Computed values

1. PdAuPb4 (I422, #97), +2.4% biaxial strain in (001), no Poisson relaxation: DFT-r2SCAN mean density of states in a window of roughly ±0.2 eV centred on EF 0.451 states/eV per atom, mean in-plane stress (negative in compression) 2.988 GPa
2. TiPtSe4 (P2/m, #10), pressurized to 8 GPa: optB88-vdW (remark: doubtful) mean density of states in a window of roughly ±0.2 eV centred on EF 0.254 states/eV per atom
3. CdZnTe2 (P3m1, #156): HSEsol calculated E_gap 1.5 eV
4. Al3InP4 (P-43m, #215), +1% biaxial strain in (001), no Poisson relaxation: r²SCAN+D3(BJ) calculated E_gap 2.0 eV
5. InBN2 (P3m1, #156): DFT-PBEsol (remark: without LO-TO splitting) ω_max(Γ) 1136 cm⁻¹
6. rock-salt aluminum antimonide: RPBE K0 58 GPa [observed: AlSb (zincblende, F-43m): bulk modulus = 58.2 GPa]
7. silver plumbite (C2/c, #15): DFT-PBE volume 19 Å3/atom [observed: volume = 17.30 Å³/atom (diffraction)]
8. SnHf3O8 (P3m1, #156), ε_biax = +1.5% in the (0001) plane: DFT (LDA) volume 29 Å3/atom
9. ZrSnS3Se (P3m1, #156), +1.5% biaxial strain in (0001), no Poisson relaxation: r²SCAN+rVV10 calculated direct gap Eg,dir 1.625 eV
10. CdHg7S6Te2 (P3m1, #156): DFT-r2SCAN calculated E_gap 0.0 eV
11. TiRuCoNi (F-43m, #216): PET-OMat-S (machine-learned potential) volume 13 Å3/atom
12. ZrSSe, 2D form: vdW-DF-C09 (remark: doubtful) ionisation energy 5.7 eV
13. La2GeI2 (R-3m, #166): r²SCAN+D3(BJ) C33 29.23 GPa, C44 9.36 GPa, Poisson's ratio from the Hill-averaged bulk and shear moduli 0.250
14. Hf5CN4 (R-3m, #166), +1.5% biaxial strain in (0001), no Poisson relaxation: DFT (LDA) calculated E_gap 0.0 eV
15. CoPt3Al6 (P3m1), +2.4% biaxial strain in the (0001) plane, other dimensions held: EAM (force field) energy relative to the unstrained structure 10.86 meV atom⁻¹, mean in-plane stress (negative in compression) 3.904 GPa
16. TaVS5 (I4mm, #107): WC calculated E_gap 0.0 eV
17. molybdenum phosphide (P63/mmc, #194), +3% biaxial strain in (0001), no Poisson relaxation: rev-vdW-DF2 total density of states (TDOS) at EF 0.469 states/eV per atom, average electron speed at the Fermi level 5.471 10⁵ m/s, energy relative to the unstrained structure 34.52 meV atom⁻¹, mean in-plane stress (negative in compression) 11.96 GPa
18. ScTaO4 (Cmc21), at 10 GPa: DFT-r2SCAN cell parameter a 3.704 Å, cell length b 14.95 Å, lattice parameter c 5.093 Å, ρ_calc 6.828 g cm⁻³, mean nearest-neighbour distance 1.933 Å, min. Sc–1NN distance 2.035 Å
19. NbCrCN (P3m1, #156): MACE-MPA-0 (machine-learned potential) K0 268 GPa
20. CsLuF4 (R-3m, #166), in the RbLuF4 lattice: PET-MAD-S 1.6 (machine-learned potential) C44 33.82 GPa, Poisson's ratio from the Hill-averaged bulk and shear moduli 0.363, longitudinal wave velocity of the polycrystalline aggregate 4.249 km s⁻¹, transverse acoustic velocity vT in polycrystalline form 1.971 km s⁻¹, Debye temperature from elastic constants 260.6 K
21. AuCu9In2 (P3m1): DFT-PBE volume 15 Å3/atom
22. Fe3Co4Ni5 (Pmm2, #25), sheared by +1.8% between the [001] and [010] axes: DFT-PBEsol mean density of states in a window of roughly ±0.4 eV centred on EF 0.888 states/eV per atom, spin polarization around the Fermi energy -45.14 %, largest atomic spin magnetic moment 2.738 Bohr magnetons, energy relative to the unstrained structure 1.570 meV atom⁻¹, shear stress τ 2.706 GPa
23. In2GaAlSb4 (P3m1, #156): DFT-PBE shear modulus (VRH average) 22.68 GPa, E_Hill 57.44 GPa, C11 73.03 GPa, C12 28.03 GPa, C13 19.68 GPa, C33 88.54 GPa
24. In3AlP2As2 (Pmm2, #25), ε_biax = +3% in the (001) plane: DFT-PBE volume 27 Å3/atom
25. Ag3Cu3Sn2 (Pmm2, #25), ε_biax = +1.5% in the (100) plane: DFT (LDA) calculated E_gap 0.0 eV
26. Al2AsSb (R3m, #160): DFT-PBE hole conductivity effective mass (directional harmonic mean) 0.182 m0, shear modulus (VRH average) 33.11 GPa, E_Hill 82.89 GPa, C11 104.4 GPa, C12 32.96 GPa
27. ScAl3O6 (R3, #146), ε_biax = -1.5% in the (0001) plane: DFT-PBEsol volume 9 Å3/atom
28. Ga2SeTe2, 2D form: PET-OMAD-S (machine-learned potential) mean in-plane stiffness (2D Young's modulus) 55.24 N/m
29. Ge5C3 (Cm): DFT-PBEsol cell parameter a 10.92 Å, cell length b 3.364 Å, lattice parameter c 6.320 Å, ρ_calc 5.760 g cm⁻³, mean nearest-neighbour distance 1.902 Å, ∠(a, c) of the conventional cell 97.38 °
30. Ta2Si3C3Sn2 (R3m, #160): rev-vdW-DF2 volume 15 Å3/atom
31. LiMgAuSn (F-43m): r²SCAN+rVV10 (remark: doubtful: it includes the strain energy of another functional's geometry) formation energy from the elements -0.4 eV/atom
32. InGaN2 (P3m1, #156), uniaxial strain ∥ [11-20]: -3%: DFT-PBEsol mean strain normal to the load axis 0.804 %